Computed values

crystal; space group; functional; result; lab value
zircon-type LuPO4; I41/amd, No. 141; r2SCAN; "shear modulus (VRH average) 78.87 GPa; polycrystalline Young's modulus (Hill) 204.0 GPa; elastic tensor component C11 311.4 GPa; elastic tensor component C12 33.71 GPa; elastic tensor component C13 106.8 GPa; elastic tensor component C33 401.1 GPa"; shear modulus = 73.3 GPa (Hill average of elastic constants measured by Brillouin scattering), Young's modulus = 192.1 GPa (Hill average of elastic constants measured by Brillouin scattering), C11 = 320 GPa (Brillouin scattering), C12 = 36 GPa (Brillouin scattering), C13 = 115 GPa (Brillouin scattering), C33 = 382 GPa (Brillouin scattering)
Li4OCl2; I4/mmm, No. 139; PBEsol; "shear modulus (VRH average) 28.21 GPa; polycrystalline Young's modulus (Hill) 69.93 GPa; elastic tensor component C11 85.50 GPa; elastic tensor component C12 21.04 GPa; elastic tensor component C13 28.27 GPa"; -